Computed values

Within GGA-PBEsol, Ba3Sr3As2PBr3 in Cm (+3.6% biaxial strain in the (010) plane) (remark: doubtful) is found to have an average electronic part of the relative permittivity of 5.855 and a polarization-averaged long-wavelength refractive index of 2.420.
Ta4C2PS in P-6m2 was studied in r2SCAN+SOC, where its density of electronic states g(E) within roughly 0.2 eV on either side of the Fermi level equals 0.326 states/eV per atom.
CsYS2 in R-3m was studied in vdW-DF2, where its atomic volume equals 30.9 Å³ per atom.
YAu2In in Fm-3m (on the lattice of ZrAu2In) was studied in GGA-PBEsol (remark: without LO-TO splitting), where its highest-frequency Γ mode without LO–TO splitting equals 178 cm-1.
When Ba3As2O8 (R-3m) is measured, the volume is 15.63 Å³/atom (diffraction). Ba3As2O8 in R-3m was studied in r²SCAN, where its atomic volume equals 15.8 Å³ per atom.
Within HSE, TaRh in P4/mmm is found to have an atomic volume of 15.5 Å³ per atom.
HfCuNi3Zn in R3m was studied in HSE (remark: without LO-TO splitting), where its highest-frequency Γ mode without LO–TO splitting equals 378 cm-1.
Zr2V3Cr in R-3m was studied in SCAN+rVV10, where its calculated band gap equals 0.00 eV.